When TiBr$_{2}$F in Immm, #71 is calculated with r2SCAN+U+rVV10, the mean field temperature is 32 K, the Curie Weiss temperature is -40 K, the magnon bandwidth is 14 meV and the fastest magnon speed is 7.5 km/s.
When Ag$_{2}$SrNa$_{2}$As$_{2}$ in R$\bar{3}$m, #166 is calculated with r2SCAN, the colour CIELAB (L*) is 68, the colour CIELAB (a*) is -1, the colour CIELAB (b*) is -1 and the colour CIELAB (C*) is 1.
When EuSiF$_{6}$ in R$\bar{3}$m, #166 is calculated with r2SCAN, the other spins edge below the valence band top is 6.14 eV and the other spins edge above the conduction band bottom is 0.38 eV.
We ran r2SCAN on Pt$_{2}$Ca$_{3}$As$_{3}$ in Cmcm, #63 and found that its formation energy is -1.15 eV per atom.
When tin ditelluride in P6$_{3}$mc, #186 is calculated with r2SCAN+rVV10, the wavelength (dip in reflectance) is 420 nm and the reflectance (dip in reflectance) is 37 %.
When Co$_{5}$Mn in P4/mmm, #123 is calculated with r2SCAN+SOC, the magnetic anisotropy constant is -0.88 MJ/m³, the magnetic anisotropy energy is -0.062 meV per magnetic atom and the spin magnetisation is 2.20 T.
When CeSrK$_{2}$Te$_{4}$ in P2/m, #10 is calculated with r2SCAN+rVV10, the mean electron effective mass is 32.00 electron masses.
We ran r2SCAN on AlAgLi$_{2}$ in F$\bar{4}$3m, #216 and found that its mean Bader charge (Li) is 0.84 e, its mean Bader charge (Ag) is -1.89 e and its mean Bader charge (Al) is 0.20 e.
We ran r2SCAN on Rh$_{5}$CrMg$_{2}$B$_{2}$ in P4/mbm, #127 and found that its largest spin moment within a sphere is 2.85 μB and its best other order less best altermagnet is -109 meV per magnetic atom.
We ran r2SCAN on V12AlGe3 in Pmmm and found that its electrons per atom (filled shells, V 3d) is 4.0, its band centre from the Fermi level (filled shells, V 3d) is -1.50 eV, its electrons per atom (filled shells, Al 3p) is 2.6, its band centre from the Fermi level (filled shells, Al 3p) is -2.60 eV, its electrons per atom (filled shells, Ge 4s) is 1.3 and its band centre from the Fermi level (filled shells, Ge 4s) is -9.63 eV.
We ran HSE06 on distrontium stannate in P4$_{2}$/ncm, #138 and found that its calculated least direct gap is 4.57 eV, its calculated band gap with spin-orbit coupling is 4.58 eV and its calculated least direct gap with spin-orbit coupling is 4.58 eV. Experiment gives Sr2SnO4 (Cmce) an optical gap of 4.6 eV (roughly, at an unstated temperature, by optical absorption).
When Zn$_{3}$NiCa$_{2}$Ge$_{4}$ in P$\bar{4}$m2, #115 is calculated with r2SCAN, the electrons per atom (filled shells, Ge 4p) is 3.6 and the band centre from the Fermi level (filled shells, Ge 4p) is -3.19 eV.
We ran r2SCAN on AgLiS in Cmme, #67 and found that its nearest neighbours (Ag–S) is 2.40 Å and its nearest neighbours (Li–S) is 2.46 Å.
We ran HSE06 on CrTl$_{3}$K$_{3}$Br$_{8}$ in C2/m, #12 and found that its calculated least direct gap is 2.93 eV and its calculated band gap with spin-orbit coupling is 2.85 eV.
When Zn$_{4}$Ni$_{5}$Cr in P4/mmm, #123 is calculated with r2SCAN, the hydrostatic bulk modulus is 166 GPa.
When Co4InSn6 in I-42m is calculated with r2SCAN, the formation energy is 0.09 eV per atom.